K3MnAs2 (No. 72) was studied in DFT-PBE, where its heat of formation equals -0.33 eV atom⁻¹. YNbO4 (No. 13) (biaxially strained by -1% in the (010) plane) was studied in DFT-PBEsol, where its largest Y–ligand distance in the first coordination shell equals 2.438 Å and its perpendicular strain ε_⊥ along the (010) normal equals 0.959 %. Within DFT-PBE, tetragonal ZrOS (P4/nmm) (+2% biaxial strain in the (001) plane) (remark: doubtful) is found to have a static dielectric constant κ of 25.7. Ga2AlN3 (No. 12) was studied in DFT-r2SCAN, where its ⟨d_NN⟩ (Ga site, 6-fold coordination) equals 2.088 Å. Within DFT-PBE, Zr3HfO8 (Amm2) (on the lattice of Zr3TiO8) is found to have a mean nearest-neighbor separation of 2.062 Å and a ⟨d_NN⟩ (Hf site, 4-fold coordination) of 2.059 Å. ordered SnIn0.5Al1.5O4 (No. 8) was studied in SCAN, where its calculated electronic band gap equals 1.66 eV. M'-YTaO4 (biaxially strained by +2.4% in the (001) plane) was studied in DFT-PBEsol, where its largest Y–ligand distance in the first coordination shell equals 2.621 Å and its perpendicular strain ε_⊥ along the (001) normal equals -1.552 %. Within PBE+D3(BJ), BiNbBr8 (No. 12) (biaxially strained by +1.5% in the (001) plane) is found to have an E_strain of 1.203 meV atom⁻¹ and a mean biaxial stress (tension positive) of 0.438 GPa. Within DFT-PBEsol, K2AuFeH6 (No. 123) is found to have a volume of 11.6 Å³/atom. Within DFT-PBEsol, Hf2Ag (No. 139) (pressure: 6 GPa) is found to have a softest optical mode frequency at q = 0 (negative if unstable) of 119.6 1/cm. An atomically thin sheet of WZrTiS6 was studied in HSE03 (remark: doubtful: this k-mesh is coarse for a metal), where its WF equals 5.59 eV. Within revPBE, V2S5 (No. 139) (remark: doubtful: it includes the strain energy of another functional's geometry) is found to have a heat of formation of -0.30 eV atom⁻¹. Within PET-OMat-S (machine-learned potential), Fe6PtPd (No. 123) (remark: without LO-TO splitting) is found to have a highest-frequency Γ mode without LO–TO splitting of 268 1/cm. In5ScN6 (No. 25) was studied in DFT-PBE, where its Debye temperature from elastic constants equals 376.3 K. Within PBE+D3, InGa2SbAs2 (P3m1) is found to have a heat of formation of -0.24 eV atom⁻¹. orthorhombic tridymite (SiO2) (No. 20) (biaxially strained by -2.4% in the (100) plane) was studied in non-SCC DFTB (tight binding), where its E_strain equals 4.846 meV atom⁻¹ and its mean biaxial stress (tension positive) equals -2.416 GPa. As measured, ZnS (P63mc) has a band gap of 3.84 eV (6H). Within PBE0, 6H-ZnS (initial space group P63mc, form 2) is found to have a calculated electronic band gap of 4.18 eV. Within DFT-PBE, NaScMn4As4 (C2/m) (-1% biaxial strain in the (010) plane) is found to have a magnetic moment per atom of 0.74 μB per atom. Tl2Te5 (No. 87) was studied in DFT-PBE, where its calculated electronic band gap equals 0.31 eV. Measurements on MoSSe (P3m1) find a highest zone-centre phonon of 442 cm⁻¹ (film, 1 layer, 10 K, Raman). MoSSe (P-3m1) was studied in GFN1-xTB (tight binding) (remark: doubtful: it relaxed to a cell whose proportions differ from the given one's by over 8%; without LO-TO splitting), where its highest-frequency Γ mode without LO–TO splitting equals 370 1/cm. Sc3Ru2 (No. 176) was studied in PET-MAD-S 1.6 (machine-learned potential), where its c44 equals 28.44 GPa, its Poisson's ratio ν_H in the Hill approximation equals 0.370, its aggregate compressional wave velocity V_P equals 5.007 km s⁻¹, its polycrystalline shear wave velocity equals 2.274 km s⁻¹ and its Debye temperature from elastic constants equals 282.1 K. Within DFT-PBE, a sheet of ReSSe (remark: doubtful) is found to have a WF of 4.25 eV. Within DFT (LDA), ordered Ba0.5Sr0.5HfO3 (No. 225) is found to have a calculated minimum direct band gap of 3.586 eV. Within B3LYP, ordered CdSn0.5Ge0.5O3 (No. 146) is found to have a calculated minimum direct band gap of 2.567 eV.